DFT results

formula & space group & case & functional & remark & result & experimental value \\
\hline
trigonal Nb$_2$Co$_4$Al$_3$ & P$\bar{3}$m1 & - & BEEF-vdW & doubtful: it includes the strain energy of another functional's geometry & formation energy -0.3 eV/atom & - \\
tetragonal InS & I4/mmm & at a pressure of 1 GPa & DFT (PBEsol) & - & density of states within about 0.2 eV of the Fermi level 0.061 states/eV per atom & - \\
HfPtSnS6 & Cm & - & TM & - & hole mass (harmonic mean over directions) 1.206 m_e & - \\
CoAuAg4Sn6 & P-3m1 & - & MACE-MPA-0 (machine-learned potential) & without LO-TO splitting & highest zone-center phonon 178 cm-1 & - \\
orthorhombic Ru$_3$Co$_3$Ni$_2$ & Immm & - & PBEsol+DMFT & - & largest lasting moment of a d shell in the paramagnet 0.545 μB; largest instantaneous moment of a d shell 1.579 μB; mass enhancement of the quasiparticles 1.638 & - \\
chalcopyrite CuAlSe$_2$ & I$\bar{4}$2d & - & DD-r²SCANH & - & calculated band gap 2.4 eV & band gap = 2.71 eV (chalcopyrite) \\
IrRh2Fe3Co2 & Fmmm & - & MACE-MPA-0 (machine-learned potential) & - & lowest optical phonon at the zone centre (negative if imaginary) 54.65 cm⁻¹ & - \\
trigonal MgLaNi$_2$Ga$_2$ & P$\bar{3}$m1 & ε$_{biax}$ = +2.4% in the (0001) plane, all other strains zero & DFT-LDA & - & calculated band gap 0.0 eV & - \\
CrAlF6 & Fm-3m & - & DFT (PBEsol) & - & volume 13 Å³/atom & - \\
YbNi2Ge2 & I4/mmm & - & DFT (PBEsol) & doubtful: two programs disagree under PBEsol & density of states within about 0.2 eV of the Fermi level 0.623 states/eV per atom & - \\
Li3BiO4 & I-42m & - & DFT (PBEsol) & - & static dielectric constant 8 & - \\
rhombohedral SrScS$_2$ & R$\bar{3}$m & - & hybrid DFT (HSE06) & - & lowest optical phonon at the zone centre (negative if imaginary) 145.5 cm⁻¹ & - \\
hexagonal Gd$_2$RuIn & P6$_3$cm & - & PBE+U & - & largest spin moment on one atom 6.980 μB & - \\
orthorhombic Mg$_8$SeTe$_7$ & Fmm2 & ε$_{biax}$ = +1.5% in the (100) plane & hybrid DFT (HSE06) & - & volume 33 Å³/atom & - \\
orthorhombic Cu$_2$GeTe$_3$ & Imm2 & - & DFT (r2SCAN) & - & density of states within about 0.2 eV of the Fermi level 0.154 states/eV per atom; energy relative to the Cc structure -3.01 meV/atom & - \\
tetragonal ZnV$_2$O$_4$ & - & - & AM05 & - & density of states within about 0.4 eV of the Fermi level 0.651 states/eV per atom; largest spin moment on one atom 1.463 μB & ordered moment = 0.65 μB (for V, 1.8 K, neutron powder diffraction) \\
tetragonal Y$_2$MnIr$_4$As$_3$ & P$\bar{4}$m2 & - & SevenNet-l3i5 (machine-learned potential) & not the ground state; doubtful: it relaxed to a cell whose proportions differ from the given one's by over 8% & shear modulus (Hill average) 39.62 GPa; Young's modulus (Hill average) 109.0 GPa; elastic constant C11 179.8 GPa; elastic constant C12 117.4 GPa; elastic constant C13 122.3 GPa; elastic constant C33 240.4 GPa & - \\
cubic Rh$_7$Ag & Fm$\bar{3}$m & ε$_{biax}$ = -2.4% in the (001) plane & hybrid DFT (HSE06) & - & density of states within about 0.2 eV of the Fermi level 0.861 states/eV per atom; energy relative to the unstrained cell 18.98 meV/atom; mean in-plane stress, positive in tension -9.728 GPa & - \\
UNi2Si2 & P4/nmm & - & DFT (PBEsol) & - & formation energy -0.6 eV/atom & - \\
tetragonal Ni$_3$Pt$_4$Cu & P4/mmm & - & EAM (force field) & without LO-TO splitting & highest zone-center phonon 245 cm-1 & - \\
La4CuIn3 & P4/mmm & - & PET-OMat-S (machine-learned potential) & - & bulk modulus 47 GPa & - \\
Al5PAs4 & Imm2 & on the lattice of Ga5PAs4 & DFT (r2SCAN) & - & calculated band gap 1.8 eV & - \\
rhombohedral CrHgO$_2$ & R$\bar{3}$m & udud magnetic order & hybrid DFT (HSE06) & - & largest spin moment on one atom 2.421 μB & - \\
tetragonal Cs$_2$K$_2$Mg$_4$Sb$_3$As & I4mm & - & PET-OMAD-S (machine-learned potential) & - & formation energy -0.6 eV/atom & - \\